Computed values

## Hg2MgTe3 (Cmc2_1)
GW (G0W0@PBEsol) results
calculated E_g: 0.84 eV

## HfO2 (Pmn21), +1.12% shear strain between [100] and [010]
GW (G0W0@LDA) results
calculated E_g: 5.61 eV
experiment: unstrained HfO2 (phase not stated): band gap = 5.68 eV

## OsRbF6 (R-3), with the lattice vectors of KOsF6
GW (G0W0@HSE06) results
calculated E_g: 6.38 eV

## AuGeAs (R3m)
GW (G0W0@r2SCAN) results
calculated E_g: 1.08 eV

## Cu2SiS3 (Imm2), -2.25% equibiaxial strain in (010), other strain components zero
LDA results
calculated E_g: 0.24 eV
experiment: unstrained Cu2SiS3 (Cc): band gap = 2.56 eV (powder)

## rhombohedral SnTe
r2SCAN results
remark: doubtful
calculated E_g: 0.40 eV
experiment: SnTe (NaCl type, Fm-3m): band gap = 0.18 eV (at L)

## BeMn3Ta2 (R-3m)
HSE06 results
calculated E_g: 0.00 eV

## TeCl3 (Cm), at 2 GPa
HSE06+D3 results
calculated E_g: 3.68 eV